Simulation summary

MoSeTe, 2D form / DFT-PBE (remark: doubtful) / EA: 3.50 eV
TiTaW₂Mo₄ [P4/mmm], under biaxial strain of +2.25% in the (001) plane / PET-OMAD-S (machine-learned potential) / E(ε) − E(0): 18.81 meV atom⁻¹ / half-trace of the in-plane stress tensor (compression negative): 8.489 GPa
NaLi₆BiO₆ [R3̄m] / DFT-PBE / C13: 48.37 GPa / C33: 164.8 GPa / C44: 36.86 GPa / ν (Hill average): 0.355 / polycrystalline longitudinal sound velocity: 5.372 km s⁻¹ / speed of sound (shear waves, polycrystal): 2.548 km s⁻¹
TiTa2Ge2Si4 [C2] / DFT-PBEsol (remark: doubtful: it includes the strain energy of another functional's geometry) / formation enthalpy: -0.53 eV atom⁻¹
ordered Ga₀.₅Al₀.₅Sb [P3m1], under biaxial strain of -1% in the (101̄0) plane / PET-OMAD-S (machine-learned potential) / frequency of the lowest Γ-point optical mode (negative values denote imaginary frequencies): 29.26 1/cm
Re [Fm3̄m] / DFT-PBE / density of electronic states g(E) within roughly 0.2 eV on either side of the Fermi level: 0.870 states/eV per atom / average v_F: 7.164 10⁵ m/s / shear modulus (VRH average): 179.3 GPa / Young's modulus (Voigt–Reuss–Hill average): 463.5 GPa / C11: 558.1 GPa / C12: 278.7 GPa [experimental value: Re (P63/mmc): shear modulus = 181 GPa (polycrystal, 298 K), Young's modulus = 466 GPa (293 K)]
MoNbCN [R3m] / vdW-DF / density of electronic states g(E) within roughly 0.2 eV on either side of the Fermi level: 0.429 states/eV per atom
WC-type TaN, biaxially strained by -4.5% in the (0001) plane, cell otherwise fixed / DFT-PBE / density of electronic states g(E) within roughly 0.2 eV on either side of the Fermi level: 0.029 states/eV per atom / E(ε) − E(0): 129.6 meV atom⁻¹ / half-trace of the in-plane stress tensor (compression negative): -47.37 GPa
α-Na₂MoO₄, biaxially strained by +2% in the (001) plane, cell otherwise fixed / HSE06@PBE / calculated E_gap: 6.29 eV [experimental value: unstrained Na2MoO4 (Fd-3m): optical gap = 4.57 eV (absorption edge from [F(R)hv]^2 plot, UV-Vis diffuse reflectance)]
TaSe₂ [P6₃/mmc] / rev-vdW-DF2 / density of electronic states g(E) within roughly 0.2 eV on either side of the Fermi level: 0.815 states/eV per atom
Ni₆Li₆Zn₂SnGe [Fmm2] / DFT (LDA) / density: 6.426 g/cm3 / ⟨d_NN⟩: 2.448 Å / unit-cell parameter a: 8.215 Å / unit cell dimension b: 10.30 Å / c-axis length: 8.748 Å / mean bond length between the Ni site and its 12 nearest neighbours: 2.534 Å
NaTaN₂ [R3̄m] / TPSS / electron band mass: 0.35 m0
δ-WC, under biaxial strain of +1% in the (0001) plane / DFT-r2SCAN / density of electronic states g(E) within roughly 0.2 eV on either side of the Fermi level: 0.139 states/eV per atom / E(ε) − E(0): 5.780 meV atom⁻¹ / half-trace of the in-plane stress tensor (compression negative): 8.726 GPa
BaCaTi₂O₆ [P4mm], under biaxial strain of +3% in the (001) plane / MS2 (remark: doubtful) / electron band mass: 0.68 m0
ordered Si₀.₅Ge₀.₂Sn₀.₃ [Cm], under biaxial strain of +3% in the (001) plane / DFT-PBEsol / E(ε) − E(0): 15.53 meV atom⁻¹ / half-trace of the in-plane stress tensor (compression negative): 3.347 GPa
Pb₂HfTiO₆ [I4mm], P = 7.5 GPa / DFT-r2SCAN / average volume per atom: 12.7 A^3/atom
CdZn₅S₆ [R3m], uniaxially strained by -1% along [0001] / DFT-PBEsol / calculated minimum direct energy gap: 1.614 eV
Zr₃CN₂ [P3̄m1], under biaxial strain of +1.5% in the (112̄0) plane / DFT-PBEsol / unit-cell parameter a: 3.282 Å / c-axis length: 8.055 Å / density: 7.018 g/cm3 / ⟨d_NN⟩: 2.289 Å / shortest bond length from N to its first coordination sphere: 2.279 Å / longest center-to-vertex distance in the N coordination polyhedron: 2.370 Å
CoNiB [Ima2] / DFT-PBEsol / unit-cell parameter a: 4.157 Å / unit cell dimension b: 4.916 Å / c-axis length: 4.921 Å / density: 8.483 g/cm3 / ⟨d_NN⟩: 2.092 Å / shortest bond length from Co to its first coordination sphere: 2.095 Å
Pb₂ZrSnO₆ [P4/mmm] / DFT-PBEsol / average volume per atom: 13.9 A^3/atom
AlGa2N3 [Imm2] / SevenNet-l3i5 (machine-learned potential) / energy difference ΔE with respect to the Cc ordered configuration: 0.238 meV atom⁻¹
V₂Pt₂SSe₇ [P3m1] / DFT (LDA) (remark: doubtful: it includes the strain energy of another functional's geometry) / formation enthalpy: -0.50 eV atom⁻¹
CsPbF₃ [Amm2] / DFT (LDA) (remark: doubtful: it includes the strain energy of another functional's geometry) / energy per atom referenced to the Pm3̄m structure: -10.86 meV atom⁻¹
K₂TaNbO₆ [Fm3̄m], P = 5 GPa / HSE06@PBE / calculated E_gap: 3.76 eV [experimental value: KTa0.5Nb0.5O3 (alloy) at ambient pressure: band gap = 3.6 eV]
MgZnO2 [Cm] / MACE-MPA-0 (machine-learned potential) / average volume per atom: 9.9 A^3/atom
full-Heusler MnCo₂Ge / DFT-PBE / frequency of the lowest Γ-point optical mode (negative values denote imaginary frequencies): 211.2 1/cm
NiZnO2 [P-4m2] / DFT-PBE (remark: not the ground state) / magnetic moment: 0.00 μ_B/atom
W [Fm-3m] / DFT-PBE / average volume per atom: 16.5 A^3/atom [experimental value: W (Im-3m): volume = 15.85 Å³/atom (298 K, diffraction)]
2H-AgInO₂ [P6₃/mmc], under biaxial strain of -2% in the (0001) plane / DFT-PBE / E(ε) − E(0): 7.592 meV atom⁻¹ / half-trace of the in-plane stress tensor (compression negative): -3.905 GPa
LiMg₂ [P6₃/mmc], uniaxially strained by -1% along [0001] / DFT-PBEsol / average volume per atom: 21.1 A^3/atom
V2O5 [I4/mmm] / DFT-PBE / average volume per atom: 15.5 A^3/atom [experimental value: V2O5 (Pmmn): volume = 12.65 Å³/atom (diffraction)]
CuPt₇ [Fm3̄m], uniaxially strained by +1% along [110] / PET-OMAD-S (machine-learned potential) / E(ε) − E(0): 0.838 meV atom⁻¹ / uniaxial stress (tension positive): 1.728 GPa